[PBE] ordered ZnS0.5Te0.5 (space group #156) (remark: without LO-TO splitting): ω_max(Γ) = 281 cm⁻¹
[PET-OMat-S (machine-learned potential)] w-BN (space group P63mc), +2% biaxial strain in the (10-10) plane (remark: without LO-TO splitting): ω_max(Γ) = 1085 cm⁻¹ [measured: unstrained BN (hexagonal, P63/mmc): highest zone-centre phonon = 1370 cm⁻¹ (Lorentz oscillator parameters from literature infrared data)]
[PET-OMAD-S (machine-learned potential)] tantalum aluminum nitride (TaAlN) (space group #129) (remark: without LO-TO splitting): ω_max(Γ) = 664 cm⁻¹
[PET-OMAD-S (machine-learned potential)] TaNb3As2Sb2 (space group Cm) (remark: without LO-TO splitting): ω_max(Γ) = 274 cm⁻¹
[PBEsol] ordered LiTa0.5Nb0.5O3 (space group #38), under 5 GPa pressure (remark: without LO-TO splitting): ω_max(Γ) = 912 cm⁻¹
[GFN1-xTB (tight binding)] FeSi-type cobalt monosilicide, (001) in-plane biaxial strain of -2% (remark: without LO-TO splitting): ω_max(Γ) = 451 cm⁻¹ [measured: unstrained CoSi (B20 cubic, P213): highest zone-centre phonon = 423.4 cm⁻¹ (single crystal, 40 K, inelastic neutron scattering)]
[rev-vdW-DF2] LiInO2 (lithium indium oxide) (space group #123), under 5 GPa pressure (remark: without LO-TO splitting): ω_max(Γ) = 690 cm⁻¹
[EAM (force field)] γ-TiCu (space group P4/nmm) (remark: without LO-TO splitting): ω_max(Γ) = 267 cm⁻¹